Calculated properties

When RhCo3 in P21/m is calculated with LDA, the total magnetic moment per atom is 1.17 μB per atom.
We ran GFN1-xTB (tight binding) on molybdenum vanadium sulfide (Mo<sub>3</sub>VS<sub>8</sub>) in Pmm2 (remark: doubtful: it relaxed to a cell whose proportions differ from the given one's by over 8%) and found that its compression modulus is 48 GPa.
When WGeO<sub>4</sub> in Pnna ((010) plane strained biaxially by -0.5%) is calculated with PET-OMAD-S (machine-learned potential), the strain energy is 0.413 meV/atom and the average in-plane normal stress (+ tensile, − compressive) is -1.012 GPa.
When Sr2ScTaO6 in P4/mmm is calculated with r2SCAN, the calculated minimum direct band gap is 1.864 eV.
When FeAu3 in Pm-3m is calculated with PBEsol (remark: not the ground state), the density of states within about 0.2 eV of the Fermi energy is 1.518 states/eV per atom, the spin polarization around the Fermi energy is -81.68 %, the c<sub>11</sub> is 171.5 GPa, the c<sub>12</sub> is 162.8 GPa, the c<sub>44</sub> is -4.00 GPa and the maximum local spin moment is 3.017 Bohr magnetons. In the lab, FeAu3 (alloy, Fm-3m) shows an ordered moment of 3 μB (for Fe, SQUID magnetometry).
When lanthanum copper vanadium oxide (La<sub>2</sub>CuVO<sub>6</sub>) in P4/mmm is calculated with PBE, the calculated E<sub>gap</sub> is 0.00 eV.
When fluorite hafnium oxide is calculated with PBE, the length of lattice vector a is 5.072 Å, the calculated density is 10.71 g/cm3, the average nearest-neighbor distance is 2.196 Å and the smallest separation between any hafnium atom and another atom is 2.196 Å. Experimentally, it has a = 5.125 Å (cubic) and a density of 10.43 g/cm³ (cubic).
We ran PBE on aluminum niobate (AlNbO<sub>4</sub>) in P-4m2 (under an applied pressure of 4 GPa) and found that its length of lattice vector a is 3.384 Å, its cell parameter along the c axis is 5.145 Å, its calculated density is 5.182 g/cm3, its average nearest-neighbor distance is 1.903 Å, its distance from aluminum to the closest atom in its first coordination shell is 1.902 Å and its d<sub>max</sub> from Al to its first coordination shell is 1.902 Å.
We ran HSE06@PBE on MgBe2P2 in P-3m1 and found that its calculated E<sub>gap</sub> is 1.31 eV.
We ran MACE-MPA-0 (machine-learned potential) on ScBiAl2O6 in R3 (-1.6% uniaxial strain along [0001]) and found that its atomic volume is 10.7 Å3/atom.
When WMo<sub>3</sub>Se<sub>3</sub>Te<sub>5</sub> in P3m1 is calculated with r2SCAN+rVV10 (remark: doubtful: it includes the strain energy of another functional's geometry), the E<sub>form</sub> is -0.38 eV/atom.
We ran LDA on CsSnIBr2 in P4/mmm (+2% uniaxial strain along [110]) and found that its atomic volume is 40.1 Å3/atom.